HSE06@PBE predicts that LiGaAsCl (I2$_1$2$_1$2$_1$, #24) has a calculated minimum direct band gap of 1.901 eV.

PBE predicts that HfZr$_3$O$_8$ (Pmm2, #25) (biaxial ε$_∥$ = +2%, (010) plane) has a calculated minimum direct band gap of 4.172 eV.

RPBE predicts that a 2D slab of SnSb$_2$Se$_2$Te$_2$ (uniaxial strain ε$_{xx}$ = +0.8%, x ∥ shortest lattice vector) has a calculated minimum direct band gap of 0.492 eV.

PBEsol gives lead scandium niobate (P4/mmm, #123) (at the lattice parameters of Ba$_2$ScNbO$_6$) a calculated minimum direct band gap of 1.508 eV. Experiment gives unstrained Pb2ScNbO6 (alloy, Pm-3m) a band gap of 3.2 eV (optical absorption edge).

PBEsol gives α-calcium pentafluoroaluminate (C2/c, #15) a calculated minimum direct band gap of 7.032 eV.

r2SCAN gives SrCuSb (P6$_3$/mmc, #194) (under biaxial strain of +3% in the (0001) plane, other dimensions fixed) a calculated minimum direct band gap of 0.781 eV.

PBE0 predicts that GaB$_3$N$_2$P$_2$ (Amm2, #38) has a calculated minimum direct band gap of 1.300 eV.

revTPSS gives Li4Cd2SnGeS8 (Pm) (at 0.5 GPa) a calculated minimum direct band gap of 2.383 eV.

PBE predicts that tetragonal barium titanate (P4mm, #99) (at p = 4 GPa) has a calculated minimum direct band gap of 2.243 eV. Measurements on BaTiO3 (tetragonal, P4mm) at ambient pressure find a smallest direct gap of 3.05 eV (single crystal, 298 K, from k^2 extrapolation, optical absorption edge).

PBE0@PBE gives GaAlN$_2$ (P3m1, #156) a calculated minimum direct band gap of 4.877 eV.

PBE gives PbZnSe$_2$ (P6$_3$mc, #186) a calculated minimum direct band gap of 1.028 eV.

r2SCAN predicts that rutile TiO2 (P42/mnm) (-0.5% biaxial strain in the (001) plane) has a calculated minimum direct band gap of 2.219 eV. In experiments on unstrained TiO2 (rutile, P42/mnm), the smallest direct gap is 3.2 eV.

PBE gives perovskite KMgF3 (Pm-3m) (+3% uniaxial strain along [110], other dimensions held) a calculated minimum direct band gap of 7.361 eV.

HSE06@PBE predicts that KSrHfBiO$_6$ (F$\bar{4}$3m, #216) (biaxial ε$_∥$ = +2.25%, (001) plane) has a calculated minimum direct band gap of 2.966 eV.

HSE06@PBE predicts that WMo$_3$S$_8$ (Pmm2, #25) (under biaxial strain of +2% in the (010) plane, other dimensions fixed) has a calculated minimum direct band gap of 1.955 eV.

PBE predicts that InGa3O6 (Cm) (-2% uniaxial strain along [001]) has a calculated minimum direct band gap of 1.289 eV. Experiment gives In0.5Ga1.5O3 (alloy, monoclinic beta-Ga2O3 type (dominant), C2/m) a band gap of 4.55 eV (film).